First-principles data

We ran HSE06 on Sc_Nb (site 1 of 2) in triclinic BiNbO4 (site fraction 1/4) and found that its energy of substitution is 1.8 eV. When Ti5NbZn6 [Immm, orthorhombic] is calculated with HSE06 (remark: doubtful), the net magnetization is 0.3 μB per atom. When the (10-10) surface of C14 TiZn2 [P63/mmc] (13.0 Å film) is calculated with HSE06, the calculated bandgap energy is 0.0 eV. When BaNiSi [P4/nmm, tetragonal] is calculated with MACE-MPA-0 (machine-learned potential), the bulk modulus is 29 GPa. When neutral V_N in K3H2GeNO3 [P-1, triclinic] (40-atom supercell, referenced to the pure elements) is calculated with BEEF-vdW (remark: doubtful: it includes the strain energy of another functional's geometry), the defect formation enthalpy ΔH_f is 3.1 eV. When Ni3CuAl2(110) surface [P4/mmm, tetragonal] (d_slab = 6.1 Å) is calculated with MS-B86bl (remark: doubtful: it includes the strain energy of another functional's geometry), the E_surf is 1.7 J/m². When an atomically thin sheet of ZrSn2Se6 [R-3, rhombohedral] (number of layers: 1) is calculated with r²SCAN, the calculated bandgap energy is 0.7 eV. When Se_Ni in Ba3NiO4 [R-3c, rhombohedral] (site fraction 1/4) is calculated with GGA-PBEsol, the calculated E_gap (HOMO-LUMO) is 0.650 eV. We ran HSE06 on N_O (next to 3 Al and 1 Mg) in Mg2GaAl3O8 [R3m, rhombohedral] (site fraction 1/32) and found that its energy of substitution is 6.3 eV. We ran PET-OMAD-S (machine-learned potential) on Au3Ag2 [P4/m, tetragonal] and found that its mean atomic volume is 17 Å^3/atom. We ran r²SCAN on Cs2CeCl6 [Fm-3m, cubic] and found that its calculated bandgap energy is 2.0 eV. We ran LDA on Rb5AgAs2(11-20) surface [R-3m, rhombohedral] (d_slab = 8.9 Å) (remark: doubtful: it includes the strain energy of another functional's geometry) and found that its E_surf is 0.4 J/m². Measurements on undoped CaMoO4 (tetragonal scheelite, I41/a) find a band gap of 3.79 eV (powder, UV-vis diffuse reflectance). When Cu_Ca in scheelite-type CaMoO4 [I4_1/a, tetragonal] (site fraction 1/4) is calculated with HSE06 (remark: doubtful), the calculated widest gap in the density of states around E_F is 3.363 eV. When Rh substituting for Co in Co3Si [P63/mmc] (1 in 18) is calculated with rMS-RPBEl, the electronic density of states near the Fermi level (within about 0.4 eV) is 0.942 states/eV per atom. We ran optB86b-vdW on the (100) surface of CoAlGe [P4/nmm] (5.8 Å film) and found that its electronic density of states near the Fermi level (within about 0.2 eV) is 0.797 states/eV per atom, its electron spin polarization in an energy window around E_F is -15.09 % and its largest atomic spin magnetic moment is 0.244 Bohr magnetons. When Cu substituting for Ni in HfNi2As2 [P-3m1] (1 in 12) is calculated with GGA-PBEsol, the electronic density of states near the Fermi level (within about 0.4 eV) is 0.568 states/eV per atom. When V5Cr4(110) surface [I4/mmm, tetragonal] (d_slab = 6.1 Å) is calculated with LDA, the electronic density of states near the Fermi level (within about 0.2 eV) is 1.277 states/eV per atom. When MgPdGa(10-10) surface [P-62m, hexagonal] (d_slab = 21.3 Å) is calculated with GGA-PBEsol, the E_surf is 1.2 J/m². We ran LDA on the (110) surface of wolframite-type ScNbO4 [P2/c] (3.7 Å film) (remark: doubtful: it includes the strain energy of another functional's geometry) and found that its E_surf is 1.4 J/m². When Bi_Ba (site 2 of 2) in nine-layer rhombohedral BaRuO3 (site fraction 1/6) is calculated with vdW-DF2 (remark: doubtful: it includes the strain energy of another functional's geometry), the energy of substitution is 5.0 eV. When Ta2Pt4Ni3 [C2/m, monoclinic] is calculated with EAM (force field) (remark: without LO-TO splitting), the ω_max(Γ) is 224 cm^-1. When SrLaSi4 [I-4m2] is calculated with r²SCAN, the lattice parameter a is 4.446 angstrom and the c-axis length is 13.59 angstrom. When Nb2VGe6 [C222, orthorhombic] is calculated with HSE06, the mean atomic volume is 15 Å^3/atom. When Ta4IrCo [P4/mcc, tetragonal] is calculated with HISS, the electronic density of states near the Fermi level (within about 0.4 eV) is 0.623 states/eV per atom. When a slab cut parallel to the (100) plane of Ni2AuZn (approximately 8 Å thick, indexed in the ordered unit cell, with Cu on the outermost Au sites) is calculated with HSE12s, the electron spin polarization in an energy window around E_F is -5.17 % and the largest atomic spin magnetic moment is 1.038 Bohr magnetons. When MgHf4InN2 [P-6m2, hexagonal] is calculated with PET-OMat-S (machine-learned potential), the bulk modulus is 119 GPa. We ran LDA on Lu_Y in CaYIr4 [F-43m, cubic] (site fraction 1/4) and found that its electronic density of states near the Fermi level (within about 0.4 eV) is 0.760 states/eV per atom. We ran r²SCAN on CsRbIn2Br4 [C2, monoclinic] and found that its crystal density is 3.927 g cm⁻³, its mean NN distance is 3.088 angstrom, its lattice parameter a is 10.35 angstrom, its lattice constant b is 9.355 angstrom, its c-axis length is 8.203 angstrom and its β (conventional cell) is 125.2 degrees. We ran r²SCAN on neutral Al_Co in Rh2CoAl4 [P4/mmm, tetragonal] (calculated in a cell of 28 atoms) and found that its average outward displacement of the defect's nearest neighbors is 0.032 angstrom and its largest displacement magnitude among host-lattice atoms is 0.084 angstrom. We ran GGA-PBEsol on a neutral Mo vacancy in Ti6MoCu [I4/mmm] (32-atom cell, from the pure elements) and found that its defect formation enthalpy ΔH_f is 1.2 eV. When neutral Si_C (site 2 of 8) in TaSi7C8 [Cm, monoclinic] (calculated in a cell of 32 atoms) is calculated with GGA-PBEsol, the electronic density of states near the Fermi level (within about 0.4 eV) is 0.122 states/eV per atom. When TaW2B4 [Immm, orthorhombic] is calculated with HSE06, the electronic density of states near the Fermi level (within about 0.2 eV) is 0.254 states/eV per atom.